Computed values

[DFT-LDA] CuPt-ordered GaAlAs₂, -2.25% uniaxial strain along [0001]: wavenumber of the lowest-lying optical phonon at the Brillouin zone centre (negative if imaginary) = 60.45 cm⁻¹
[SevenNet-l3i5 (machine-learned potential)] ZrTaN2 (P-6): modulus of rigidity (Hill average) = 104.4 GPa, VRH-averaged elastic modulus E = 277.6 GPa, elastic stiffness coefficient c11 = 404.4 GPa, elastic stiffness coefficient c12 = 254.4 GPa, elastic stiffness coefficient c13 = 149.1 GPa, elastic stiffness coefficient c33 = 525.4 GPa
[DFT (PBE)] InGa₃O₆ (Cm, no. 8): V/N = 11.8 Å^3/atom
[DFT (PBE)] SnPbSSe (R3m, no. 160): V/N = 27.5 Å^3/atom
[DFT (PBEsol)] Cd₄Mg₂S₃Se₃ (P3m1, no. 156): ΔHf = -0.83 eV atom⁻¹
[DFT (PBE)] Y2C2N4O (C2/c): a-axis length = 12.86 angstrom, unit cell dimension b = 5.916 angstrom, unit-cell parameter c = 5.873 angstrom, D_calc = 4.196 g/cm³, average distance from each atom to its closest neighbor = 1.587 angstrom, interaxial angle β in the conventional cell = 104.0 deg
[GFN1-xTB (tight binding)] W₂MoS₄Se₂, nanosheet, +2% biaxial strain in its plane: harmonic average of the effective mass of holes over crystal directions = 1.118 m_e, energy relative to the unstrained structure = 8.968 meV atom⁻¹, mean normal membrane stress (tension positive) = 2.266 N/m
[r2SCAN meta-GGA] Sc₅GaN₆ (C2/m, no. 12): me* = 0.28 m_e
[WC] MnFeCo3Pt3 (R-3m): net magnetic moment μ = 1.46 Bohr magnetons per atom
[PET-MAD-S 1.6 (machine-learned potential)] SnGeSi₆ (Amm2, no. 38), -0.8% uniaxial strain along [010]: V/N = 22.0 Å^3/atom
[r2SCAN meta-GGA] TaReSi (Ima2, no. 46): V/N = 14.9 Å^3/atom
[rigid-ion Morse (force field)] orthorhombic perovskite scandium orthoaluminate, +1.5% biaxial strain in the (010) plane, other dimensions held: energy relative to the unstrained structure = 7.656 meV atom⁻¹, mean in-plane stress (negative in compression) = 8.275 GPa
[DFT (PBEsol)] RuCo₂Ni₂Si₁₀ (I4mm, no. 107), at 12 GPa: a-axis length = 3.701 angstrom, unit-cell parameter c = 27.05 angstrom, D_calc = 5.531 g/cm³, average distance from each atom to its closest neighbor = 2.265 angstrom
[DFT-LDA] NiAuSn₈ (C222, no. 21): a-axis length = 6.336 angstrom, unit cell dimension b = 11.34 angstrom, unit-cell parameter c = 6.365 angstrom, D_calc = 8.753 g/cm³, average distance from each atom to its closest neighbor = 2.687 angstrom, smallest first-neighbour distance of nickel = 2.668 angstrom
[DFT (PBEsol)] ferroelectric CDP, -0.8% biaxial strain in the (001) plane: energy relative to the unstrained structure = 0.605 meV atom⁻¹, mean in-plane stress (negative in compression) = -0.586 GPa
[r2SCAN meta-GGA] Sn₂CGe (P4̄m2, no. 115), at 1.5 GPa: density of states at the Fermi level = 0.090 states/eV per atom
[DFT (PBE)] AuCuPd (P2/m, no. 10), +1.2% shear strain between [100] and [010] (remark: doubtful: it includes the strain energy of another functional's geometry): energy relative to the unstrained structure = 0.635 meV atom⁻¹
[GW (G0W0@PBE)] InGaN2 (P3m1): calculated band gap = 0.77 eV; vs experiment: In0.5Ga0.5N (alloy, wurtzite, P63mc): band gap 1.75 eV (film, 295 K, optical absorption)
[DFT (PBEsol)] In₂Al₄NP₅ (Cm, no. 8), +1.5% uniaxial strain along [100]: V/N = 20.2 Å^3/atom
[SevenNet-0 (machine-learned potential)] BaCaZr₂O₆ (P4/mmm, no. 123), started as P4/mmm (form 2): V/N = 14.9 Å^3/atom
[Tersoff (force field)] germanium (I4/mmm, no. 139): modulus of rigidity (Hill average) = 42.10 GPa, VRH-averaged elastic modulus E = 104.8 GPa, elastic stiffness coefficient c11 = 127.5 GPa, elastic stiffness coefficient c12 = 43.30 GPa, elastic stiffness coefficient c13 = 23.06 GPa, elastic stiffness coefficient c33 = 185.4 GPa; vs experiment: Ge (Fd-3m): Young's modulus 132 GPa; Ge (diamond cubic, Fd-3m): shear modulus 52 GPa (300 K, square root of c44(c11-c12)/2 from single-crystal constants)
[DFT-LDA] AgZnF₃ (Pnma, no. 62): V/N = 11.8 Å^3/atom; vs experiment: AgZnF3 (Pm-3m): volume 11.77 Å³/atom (diffraction)
[DFT-LDA] MgCu₂S₂Se (P3m1, no. 156), at 2 GPa: V/N = 18.9 Å^3/atom
[MACE-MPA-0 (machine-learned potential)] CoPtCu6 (P-6m2): V/N = 12.5 Å^3/atom
[DFT (PBE)] WCr₃O₈ (Pm, no. 6), -0.5% biaxial strain in the (001) plane: a-axis length = 4.800 angstrom, unit cell dimension b = 2.926 angstrom, unit-cell parameter c = 9.575 angstrom, D_calc = 5.776 g/cm³, average distance from each atom to its closest neighbor = 1.903 angstrom, smallest first-neighbour distance of oxygen = 1.845 angstrom
[RPBE] manganese bismuthide (P6₃/mmc, no. 194), no spin (remark: doubtful: it includes the strain energy of another functional's geometry): ΔE vs. FM start = 870.5 meV per Mn atom
[DFT (PBEsol)] Gd2Co7-type La₂Ni₇, -1% biaxial strain in the (0001) plane: calculated band gap = 0.00 eV
[r2SCAN meta-GGA] Be₃Sn (P6̄m2, no. 187): ΔHf = 0.83 eV atom⁻¹
[SevenNet-0 (machine-learned potential)] tetragonal perovskite barium titanium oxide: V/N = 13.6 Å^3/atom; vs experiment: volume 12.86 Å³/atom (diffraction)
[DFT (PBE)] ZrCu₂Au (Fm3̄m, no. 225): wavenumber of the lowest-lying optical phonon at the Brillouin zone centre (negative if imaginary) = 122.6 cm⁻¹
[HSE06 hybrid DFT] Pb2SnTiO6 (P4mm): calculated band gap = 3.33 eV
[r2SCAN meta-GGA] rock-salt ScS (Fm-3m), +1.5% biaxial strain in the (110) plane, other dimensions held: wavenumber of the lowest-lying optical phonon at the Brillouin zone centre (negative if imaginary) = 286.1 cm⁻¹